Simulation summary

compound & space group & system & theory & remark & result & lab value \\
\hline
Al1 Ga2 N3 & Imm2 & - & DFT (PBEsol) & - & theoretical E_g (direct) 2.442 eV & Al1 Ga2 N3 (alloy, P63mc): band gap 4.09 eV (film, photoluminescence peak) \\
As3 Mg2 P1 Pb1 Sn1 & P1 & - & MGGAC & - & hole eff. mass (directional harmonic avg.) 0.291 m_e & - \\
Ag1 Li1 O4 Sr2 & P4/mmm & +3% axial strain in the [001] direction & r²SCAN+rVV10 & - & volume per atom 14.0 Å3/atom & - \\
I6 Rb2 Se1 & Fm3̄m & - & HSEsol & - & theoretical electronic band gap 1.53 eV & - \\
NbWSiC3 & P3m1 & -1.6% biaxial strain in the (10-10) plane & DFT (PBEsol) & - & volume per atom 12.0 Å3/atom & - \\
orthorhombic Cu2GeSe3 & Imm2 & +1% biaxial strain in the (001) plane & r²SCAN+D3(BJ) & - & electronic density of states near the Fermi level (within about 0.2 eV) 0.136 states/eV per atom & - \\
In1 O8 V2 Y1 & I4̄ & - & r²SCAN+D3(BJ)-ATM & - & volume per atom 11.3 Å3/atom & - \\
C5 Nb1 Si3 Ta1 & P3m1 & at 6 GPa & r²SCAN+SOC & doubtful: the average over energy may be far from the value at the Fermi level itself, and can even change the other way & electronic density of states near the Fermi level (within about 0.2 eV) 0.311 states/eV per atom & - \\
Pd5 Ru1 & P6̄2m & -1.5% axial strain in the [112̄0] direction & DFT (PBEsol) & without LO-TO splitting & maximum zone-center phonon frequency (no LO-TO splitting) 230 cm-1 & - \\
ScGa3Al4N8 & P3m1 & - & mTASK & - & average electron effective mass 0.97 m_e & - \\
As1 F1 O3 S1 & P2₁/m & - & DFT (PBEsol) & - & hole eff. mass (directional harmonic avg.) 1.611 m_e & - \\
BaNiBr6 & R-3m & - & HSE06 hybrid DFT & without LO-TO splitting & maximum zone-center phonon frequency (no LO-TO splitting) 284 cm-1 & - \\
ordered InP₀.₂As₀.₈ & I4̄m2 & - & MS1 & - & E_form -0.25 eV/atom & - \\
Ag1 Hf1 Nb1 O5 & C2/c & - & evGW@r²SCAN & - & theoretical E_g (direct) 4.684 eV & - \\
Hf4ZrS9Te & P3m1 & - & HSE06+D3(BJ) & - & volume per atom 21.9 Å3/atom & - \\
Hf4 N3 & I4/mmm & - & r2SCAN meta-GGA & - & volume per atom 13.2 Å3/atom & - \\
Al1 Cl5 H2 & P1 & - & HSE06+BSE & - & binding energy of the lowest Q = 0 exciton 1.969 eV; excitation energy of the lowest-lying bright excitonic state 5.379 eV; index of refraction n at a wavelength of 589 nm accounting for electron-hole attraction 1.709 & - \\
Ce1 Na1 S2 & R3̄m & - & HSE06 hybrid DFT & - & largest local spin magnetic moment μ_spin 0.983 Bohr magnetons & - \\
otavite (CdCO₃) & - & - & HSE06 hybrid DFT & - & theoretical electronic band gap 4.45 eV & - \\
Ni2 Ta1 W3 & Fmm2 & - & SevenNet-l3i5 (machine-learned potential) & - & minimum optical phonon frequency ω_min at the Γ point (imaginary modes negative) 88.13 cm-1 & - \\
Al1 B4 Mg1 & Immm & - & r²SCAN+D3(BJ) & doubtful: it includes the strain energy of another functional's geometry & E_form -0.17 eV/atom & - \\
Ga3 In3 P8 Y2 & P3m1 & - & PET-OMat-S (machine-learned potential) & - & volume per atom 25.4 Å3/atom & - \\
O3 S3 V4 & C2 & - & r2SCAN meta-GGA & - & E_form -1.75 eV/atom & - \\
Ge1 Ni1 Ta1 & P6̄m2 & - & OFR2 & - & volume per atom 14.0 Å3/atom & - \\